First-principles data

NaYAsBr (space group No. 160), external pressure of 4 GPa by GGA-PBE => average volume per atom 24.9 Å3/atom
Hf$_5$C$_2$N$_3$ (space group No. 166), (0001) biaxial strain, ε = -1.5% by SevenNet-l3i5 (machine-learned potential) => average volume per atom 11.8 Å3/atom
L12 AuCu3 (space group Pm-3m), at 16 GPa by GGA-PBE => average volume per atom 12.4 Å3/atom [expt.: AuCu3 (Pm-3m) at ambient pressure: volume = 13.08 Å³/atom (diffraction)]
Sn$_2$CGe (space group No. 8) by PET-MAD-S 1.6 (machine-learned potential) => average volume per atom 21.7 Å3/atom
Zr$_3$Cu$_2$Zn (space group No. 227) by PET-MAD-S 1.6 (machine-learned potential) => average volume per atom 17.4 Å3/atom
HfWC$_2$ (space group No. 166) by PET-MAD-S 1.6 (machine-learned potential) => average volume per atom 11.2 Å3/atom
GeSc2Se2Te2 (space group Imm2) by WC => average volume per atom 25.8 Å3/atom
PbTe (space group Cmcm) by DFT-LDA => average volume per atom 31.6 Å3/atom [expt.: PbTe (Fm-3m): volume = 29.18 Å³/atom (diffraction)]
CaAgGe (space group No. 189) by vdW-DF-C09 => average volume per atom 20.9 Å3/atom
CuScF$_2$Cl$_2$ (space group No. 99) by PBE+D3(BJ) => average volume per atom 16.6 Å3/atom
VNbO$_4$ (space group No. 65), -3% uniaxial deformation along [100] by CHGNet 0.3.0 (machine-learned potential) => average volume per atom 11.4 Å3/atom
TiTaW$_2$ (space group No. 164) by PET-OMAD-S (machine-learned potential) => average volume per atom 16.1 Å3/atom
Lu2InGaO6 (space group P-3m1) by MACE-MPA-0 (machine-learned potential) => average volume per atom 13.6 Å3/atom
zinc monoxide (space group No. 216) by r2SCAN meta-GGA => average volume per atom 11.9 Å3/atom [expt.: ZnO (P63mc): volume = 11.90 Å³/atom (298 K, diffraction)]
Sr$_2$OBr$_2$ (space group No. 65) by SevenNet-0+D3(BJ) (machine-learned potential) => average volume per atom 26.4 Å3/atom
Ge$_3$SSe$_2$ (space group No. 164) by MACE-MPA-0 (machine-learned potential) => average volume per atom 21.9 Å3/atom
η-Hf$_3$N$_2$ by GGA-PBE => average volume per atom 14.0 Å3/atom
TaNb$_2$WRu$_2$ (space group No. 99) by DFT-LDA => average volume per atom 15.5 Å3/atom
Pb$_2$ZrSnO$_6$ (space group No. 123) by SevenNet-l3i5 (machine-learned potential) => average volume per atom 14.5 Å3/atom
Hf$_2$ZrNbO$_8$ (space group No. 38), (010) biaxial strain, ε = +0.5% by PET-OMAD-S (machine-learned potential) => average volume per atom 10.8 Å3/atom
BaTaO$_3$ (space group No. 221), (111) biaxial strain, ε = -1% by DFT-LDA => average volume per atom 13.1 Å3/atom
WC-type hafnium(III) nitride by GGA-PBEsol => average volume per atom 11.8 Å3/atom [expt.: HfN (Fm-3m): volume = 11.53 Å³/atom (diffraction)]
PdNiGeSi (space group No. 6), -3% uniaxial deformation along [100] by GGA-PBEsol => average volume per atom 13.8 Å3/atom
TiNi$_2$Sn (space group No. 225) by r2SCAN meta-GGA => average volume per atom 14.0 Å3/atom [expt.: volume = 14.11 Å³/atom (diffraction)]